Simulation summary

Pt2Tl (space group Fd-3m) was studied in r²SCAN, where its average volume per atom equals 18.9 A^3/atom. Within r²SCAN, Ac2HAsO2 (space group Cm) is found to have an average volume per atom of 20.0 A^3/atom. Within r2SCAN+U, Ca3V2O8 (space group R-3m) is found to have an average volume per atom of 13.9 A^3/atom. Within r2SCAN+rVV10, YBC2N2 (space group R-3m) is found to have an average volume per atom of 14.7 A^3/atom. Within r²SCAN, wurtz-kesterite SnZnLi2Se4 is found to have an average volume per atom of 24.9 A^3/atom. In experiments on it, the volume is 24.45 Å³/atom (296 K, diffraction). Within r2SCAN+rVV10, Ti3N3IBr2 (space group Pmmn) (NSP calculation) is found to have an average volume per atom of 19.2 A^3/atom. Ru3SnSr4O12 (space group P21/c) was studied in r²SCAN, where its average volume per atom equals 12.4 A^3/atom. Within r²SCAN, L12 Ag3Mg is found to have an average volume per atom of 17.5 A^3/atom. As measured, Ag3Mg (Pm-3m) has a volume of 17.34 Å³/atom (diffraction). Within GGA-PBE, TiMnO4 (space group I41md) is found to have an average volume per atom of 10.0 A^3/atom. Ni6U2O11 (space group I4/mmm) was studied in r2SCAN+U, where its average volume per atom equals 12.3 A^3/atom. Si2N2H3Cl13 (space group P1) was studied in PBE+D3, where its average volume per atom equals 24.9 A^3/atom. BaZrB2O6 (space group P21/m) was studied in r²SCAN, where its average volume per atom equals 12.2 A^3/atom. In the lab, BaZrB2O6 (R3c) shows a volume of 13.07 Å³/atom (diffraction).